Simulation summary

hybrid DFT (HSE06) predicts that ordered AlAs<sub>0.5</sub>Sb<sub>0.5</sub> (11-20) in R3m, rhombohedral (12.7 Å slab) has a calculated smallest direct gap of 1.885 eV.
In the lab, C (Fd-3m) shows a smallest direct gap of 7.0 eV (diamond, approximate, optical spectrum threshold). HSE06@PBE predicts that carbon (C) in Fd-3m, cubic has a calculated smallest direct gap of 6.943 eV.
As measured, GaTe0.5Se0.5 (alloy, monoclinic, C2/m) has a band gap of 1.8 eV (nanostructure, photoluminescence). DFT (LDA) predicts that a nanosheet of ordered GaTe<sub>0.5</sub>Se<sub>0.5</sub> in Cm, monoclinic (2 ML) has a calculated smallest direct gap of 1.337 eV.
HSE06+D3(BJ) predicts that Ga<sub>2</sub>SiTe (11-20) in P3m1, trigonal (4.1 Å slab) has a calculated smallest direct gap of 2.192 eV.
WC gives ZnSiO3 in C2/m a calculated smallest direct gap of 2.958 eV.
HSE06@PBE predicts that a (110)-cut slab of thallous iodide (TlI) (thickness ≈ 15 Å, In substituted for the outermost Tl) has a calculated smallest direct gap of 1.846 eV.
DFT (r2SCAN) gives a sheet of Si3H (with Cl for the outermost H) a calculated smallest direct gap of 1.814 eV.
When ZnSe (P63mc) is measured, the band gap is 2.8 eV (wurtzite). rev-vdW-DF2 predicts that wurtzite ZnSe in P63mc has a calculated smallest direct gap of 1.252 eV.
HSE06@PBE predicts that a sheet of HfZrS3Se in Cm (1 layer) has a calculated smallest direct gap of 1.761 eV.
DFT-PBEsol gives a (100)-cut slab of GeN<sub>2</sub>OSi (roughly 10 angstroms thick, using the ordered phase's crystallographic axes, outermost nitrogen atoms replaced by phosphorus) a calculated smallest direct gap of 1.941 eV.
Measurements on bulk HfO2 (monoclinic, P21/c) find a smallest direct gap of 5.61 eV (powder, 300 K, diffuse reflectance). HSE06@PBE gives rutile hafnium dioxide (0 0 1) in P4<sub>2</sub>/mnm, tetragonal (6.4 Å slab) a calculated smallest direct gap of 5.774 eV.
As measured, bulk NOTa (C2/m) has a smallest direct gap of 2.59 eV (powder, optical). DFT (LDA) gives gamma-NOTa (1 0 0) (18.7 Å slab) a calculated smallest direct gap of 2.158 eV.